EAM (force field) run on AgAl₄ in #166, [112̄0] axis strained by +2%, remaining dimensions unchanged (remark: without LO-TO splitting) finished: ω_max(Γ) = 278 cm^-1
HSE06 hybrid DFT run on RbCl2F in P4/mmm, +1% uniaxial strain along [100], other dimensions held (remark: without LO-TO splitting) finished: ω_max(Γ) = 496 cm^-1
SevenNet-l3i5 (machine-learned potential) run on Mn₂AlGe in #107, uniaxial strain ε = -1% along [110] (remark: without LO-TO splitting) finished: ω_max(Γ) = 424 cm^-1
PET-OMAD-S (machine-learned potential) run on Ga₂B₂P₃Sb in #160 (remark: without LO-TO splitting) finished: ω_max(Γ) = 738 cm^-1
r2SCAN meta-GGA run on CaAl₂B₂O₇ in #155, at 8 GPa (remark: without LO-TO splitting) finished: ω_max(Γ) = 1341 cm^-1
DFT (PBEsol) run on LiRuAs₂O₆ in #146 (remark: not the ground state; without LO-TO splitting) finished: ω_max(Γ) = 721 cm^-1
HSE06 hybrid DFT run on Sc₃CoIn₂ in #123 (remark: without LO-TO splitting) finished: ω_max(Γ) = 263 cm^-1
PET-OMAD-S (machine-learned potential) run on W2TaNbC4 in Pmmm (remark: without LO-TO splitting) finished: ω_max(Γ) = 691 cm^-1
PET-OMat-S+D3(BJ) (machine-learned potential) run on Cs₃KAu₂P₂ in #6 (remark: without LO-TO splitting) finished: ω_max(Γ) = 297 cm^-1
r2SCAN meta-GGA run on rock-salt InP, uniaxial strain ε = -1.5% along [111] (remark: without LO-TO splitting) finished: ω_max(Γ) = 163 cm^-1; vs measured: InP (F-43m): highest zone-centre phonon 304 cm⁻¹ (at room temperature, by Raman scattering, on a single crystal)
DFT (PBEsol) run on AgZnVO4 in I-4, +0.8% biaxial strain in the (100) plane (remark: without LO-TO splitting) finished: ω_max(Γ) = 826 cm^-1
r2SCAN meta-GGA run on Pb₆S₅Se in #12 (remark: without LO-TO splitting) finished: ω_max(Γ) = 222 cm^-1